Computed values

## TiNbAlC (space group P-3m1), +2.4% uniaxial strain along [0001]
GGA-PBE results
atomic volume: 14.5 Å3/atom

## rhombohedral Bi2MnTe4 (space group #166), (0001)-plane biaxial strain: +3%
DFT-LDA results
maximum atom-resolved spin moment: 4.655 μB
observed: unstrained Bi2MnTe4 (R-3m): ordered moment = 4.04 μB (for Mn, 10 K, neutron powder diffraction)

## tetragonal Sn2LaKO6 (space group #123), under biaxial strain of +3% in the (001) plane, other dimensions fixed
HSE06@PBE results
calculated E_gap: 2.42 eV

## InOCl, sheet, +2.4% biaxial strain in its plane
optB88-vdW results
IP: 8.01 eV